First-principles data

formula, symmetry, functional, remark, single-crystal elastic constant C33 [GPa], single-crystal elastic constant C44 [GPa], single-crystal elastic constant C66 [GPa], measured
hcp Ho, P63/mmc, vdW-DF3-opt2, -, 91.7, 26.9, 27.0, "C33 79.6 GPa (single crystal), C44 25.9 GPa (295 K, measured values compiled by Hearmon)"
cubic Y2O3, Ia-3, revTPSS, -, 210, 70.7, 70.7, C44 74.6 GPa (cubic)
sodalite-type Ca4Al6WO16, I-43m, revPBE+D3, D3 may have made this false, 104, 50.5, 50.5, -
cubic AlSb, F-43m, SCAN, -, 86.3, 41.7, 41.7, C44 41 GPa
CaIrO3, Cmcm, r2SCAN+D4, -, 369, 70.1, 83.3, -
half-Heusler GdPdBi, -, rev-vdW-DF2, -, 129, 36.3, 36.3, -
cubic SrGeO3, Pm-3m, r2SCAN+D3, -, 343, 167, 167, -
cubic Sc2O3, Ia-3, B3LYP, -, 284, 91.9, 91.9, -
wolframite-type MgWO4, P2/c, DFT-PBEsol, -, 280, 74.0, 44.4, -
NaBrO3, P213, r2SCAN+D3, -, 68.6, 17.5, 17.5, C44 15.05 GPa (single crystal)
orthorhombic BaMnF4, Cmc21, DFT (LDA), -, 66.1, 21.7, 25.0, -
wolframite InTaO4, -, BLYP, -, 272, 72.6, 54.6, -
hexagonal Ti2GaN, P63/mmc, OFR2, -, 303, 128, 120, -
La2Zr2O7, Fd-3m, rVV10, -, 263, 86.4, 86.4, -
chalcopyrite CuGaS2, I-42d, PBE+D3, -, 115, 50.7, 51.4, -
MnAl2O4 spinel, Fd-3m, LAK, -, 279, 119, 119, "C44 124.9 GPa (single crystal, Brillouin scattering)"
sodium beta-alumina (NaAl11O17), -, r2SCANh, -, 282, 41.3, 109, "C33 230 GPa (beta alumina, single crystal, optical interferometry), C44 50 GPa (beta alumina, single crystal, inelastic neutron scattering), C66 108 GPa (beta alumina, single crystal, optical interferometry)"
Bi12SiO20, I23, DFT-PBE, -, 104, 18.5, 18.5, "C44 25 GPa (cubic, single crystal)"
terbium iron garnet (Tb3Fe5O12), -, DFT-PBE, -, 236, 66.7, 66.7, -
calcite CaCO3, -, optB86b-vdW, -, 86.8, 35.1, 46.9, "C33 84.3 GPa (calcite, single crystal), C44 33.5 GPa (calcite), C66 46 GPa (Brillouin scattering)"
GdB6, Pm-3m, r2SCANh, -, 495, 57.9, 57.9, "C44 42 GPa (single crystal, 200 K, ultrasonic)"
hexagonal YbAgGe, P-62m, vdW-DF-cx, -, 109, 56.0, 34.1, "C33 39.7 GPa (hexagonal, single crystal, 4.2 K, zero field, ultrasonic phase comparison), C44 34.4 GPa (single crystal, 4.2 K, zero magnetic field, ultrasonic phase comparison), C66 25 GPa (ZrNiAl type, single crystal, 4.2 K, ultrasonic phase comparison)"
Ta4AlC3 MAX phase, -, BLYP, -, 379, 116, 146, -
orthorhombic perovskite LaGaO3, -, r2SCAN0, -, 363, 115, 98.2, -